Computed values

| crystal | symmetry | system | method | remark | bulk modulus B0 [GPa] | expt. |
|---|---|---|---|---|---|---|
| NaMoN3 | Pm-3m | - | LDA | - | 202 | - |
| PdAu | Pm-3m | at the lattice parameters of PdCu | PBEsol | - | 486 | - |
| CoCu3 | Pmm2 | - | EAM (force field) | - | 135 | - |
| Fe2CoPt5Ni2 | P4mm | - | EAM (force field) | - | 216 | - |
| LaAs | Fm-3m | at the lattice parameters of LaSb | PBE | - | 30 | - |
| Zr4Ni4GeSi3 | Pm | - | MACE-MPA-0 (machine-learned potential) | - | 154 | - |
| Nb2V3Mo3 | Pmm2 | - | PET-OMat-S (machine-learned potential) | - | 200 | - |
| Co | Fm-3m | - | PBEsol | doubtful | 240 | bulk modulus 182 GPa (300 K) |
| Ba2SrZr3O9 | Pmm2 | - | rigid-ion Morse (force field) | doubtful | 181 | - |
| Te | Pm-3m | - | PBE+D3(BJ) | - | 57 | Te (hexagonal, P3121): bulk modulus 23.02 GPa |
| Sn6C5Ge | Cm | - | PET-OMat-S (machine-learned potential) | - | 94 | - |
| AuCu3-type ScIn3 | Pm-3m | - | PBEsol | - | 66 | - |